Simulation summary

Within PBE+D3(BJ), MgZn2O3 (P-3m1) (+4.5% biaxial strain in the (0001) plane) is found to have a calculated Eg of 1.6 eV. Experiment gives MgZn2O3 (alloy, P63mc) a band gap of 3.99 eV (film, optical transmission).
Within r2SCAN meta-GGA, TiNbMo2 (Imm2) (+2.4% biaxial strain in the (001) plane) is found to have a calculated Eg of 0.0 eV.
HfZr₂O₆ (C2, monoclinic) was studied in B3LYP, where its calculated Eg equals 6.3 eV.
Al₄Zr₂C₅ (R-3m, rhombohedral) was studied in DFT (PBEsol), where its calculated Eg equals 0.0 eV.
Within WC, Zr₃TiN₄ (I4/mmm, tetragonal) is found to have a calculated Eg of 0.0 eV.
Mg₂STe (P3m1, trigonal) was studied in DFT (PBEsol), where its calculated Eg equals 1.5 eV.
Within PBE0@PBE, ZnSnO3 (R32) is found to have a calculated Eg of 3.7 eV. In the lab, ZnSnO3 (R-3) shows a band gap of 3.7 eV (powder, optical absorption).
Within HSE06 hybrid DFT, anatase-type ZrO₂ is found to have a calculated Eg of 5.6 eV. In experiments on ZrO2 (phase not stated), the band gap is 5.8 eV (gate oxide).
Within r2SCAN meta-GGA, Fe₂PtCo (Pmmm, orthorhombic) is found to have a calculated Eg of 0.0 eV.
Within r2SCAN meta-GGA, CsRbMnCl₄ (I4mm, tetragonal) (ISPIN = 1) is found to have a calculated Eg of 0.0 eV.
W₂Ta₃ (Fmmm, orthorhombic) (-3% strain applied along the [100] axis) was studied in r2SCAN+D3(BJ), where its calculated Eg equals 0.0 eV.
Within DFT (PBE), Au₃CdPb (P3m1, trigonal) (-1.5% strain applied along the [11-20] axis) is found to have a calculated Eg of 0.0 eV.
Within DFT-LDA, Hf3ZrN4 (Imm2) is found to have a calculated Eg of 0.0 eV.
Within HSE06@PBE, tetragonal HfO₂ (+2% biaxial (001) strain at constant perpendicular cell length) is found to have a calculated Eg of 6.2 eV. When unstrained HfO2 (phase not stated) is measured, the band gap is 6.0 eV.
Within GLLB-SC, CuAu-I AlInAs₂ (+0.8% strain applied along the [110] axis) is found to have a calculated Eg of 1.5 eV.
Au₂CuSn₃ (R-3c, rhombohedral) was studied in r2SCAN meta-GGA, where its calculated Eg equals 0.0 eV.